At the PBEsol level, LaTiO3 (space group R-3c) shows a calculated VBM–CBM gap of 0.00 eV. In the lab, LaTiO3 (Pnma) shows a band gap of 0.1 eV (300 K, optical conductivity).